DFT results

Compound  Space group  System  Functional  Remark  Net moment [μB per atom]  expt.
SrBiFeNbO6  R3  (0001) plane strained biaxially by -1.5%  PBEsol+SOC  -  0.40  -
trimanganese silicide  Pm-3m  fixed Mn3Ge cell  r2SCAN+rVV10  -  2.33  -
ZrTiVS6  Cm  -  r2SCAN+D3(BJ)  -  0.11  -
Co2Pd3Fe  Pmm2  -  PBEsol  -  1.27  -
Eu2O2S  P-3m1  -  PBEsol+SOC  -  2.38  -
Rh2Co  C2/m  uniaxial strain ∥ [010]: +0.75%  PBEsol  doubtful  0.81  -
Ce2AgAuGe2  P3m1  -  PBEsol  -  0.33  -
Co2PtPd  P4/nmm  -  MS1  -  1.08  -
Ni5Ag3  Fmmm  uniaxial strain ∥ [100]: -1.2%  r2SCAN  -  0.38  -
TaFeNi2  P4/mmm  -  PBEsol  -  0.20  -
C10H22MnN4O16P4  P-1  -  SOGGA  -  0.09  -
LaY2Co4Sn2  C2/m  -  PBEsol  -  0.12  -
CoNiAgCu  Pmm2  uniaxial strain ∥ [001]: -0.5%  PBEsol  -  0.50  -
CuNiO2  C2/m  magnetic moments in a 120° spiral  PBEsol  -  0.00  -
mu-Nb6Co7  -  under 10 GPa  r2SCAN  -  0.29  -
TiReS4  P-3m1  -  PBEsol  -  0.00  -
MnCo3  P63/mmc  (0001) plane strained biaxially by +2%  PBEsol  -  0.54  unstrained Co0.75Mn0.25 (alloy, Fm-3m): saturation moment per atom = 0.5 μB (magnetisation)
UNi4In  F-43m  -  r2SCAN  -  0.34  -
Sr2UCu2S5  C2/m  +3% uniaxial strain along [001], other dimensions held  r2SCAN  -  0.20  -
MnCu5As  P4/mmm  under 20 GPa  r2SCAN+rVV10  -  0.61  -
Co5Ni2  I4/mmm  under 2 GPa  PBEsol  -  1.33  -
SrFe2Se6  P-31m  -  PBEsol  -  0.19  -
TiV3C2N2  P-6m2  -  HSE06  -  0.46  -
ordered FeCo2Si1.5Ge0.5  Pmm2  uniaxial strain ∥ [001]: -2%  PBEsol  -  0.44  -
Rb2AgNiF6  Fm-3m  -  PBEsol+SOC  -  0.10  -
Co5Ir  P4/mmm  -  OFR2  -  1.40  -
YFe3Ni2  P6/mmm  -  v2-sregTM  -  1.29  -
FePt2Zn  Pmmm  spins up-up-down  AM05  -  0.29  -
Co4Pd3Ni3  P3m1  uniaxial strain ∥ [11-20]: +2%  HISS  -  1.20  -
MnO2  I4/m  -  r2SCAN  not the ground state  1.00  -
CuNi2IO6  R3  -  HSE06  doubtful: the cells may be in different spin or electronic states, so their differences needn't come from the stated change  0.20  -
Pt3Ni5  P4/mmm  -  BEEF-vdW  -  0.55  -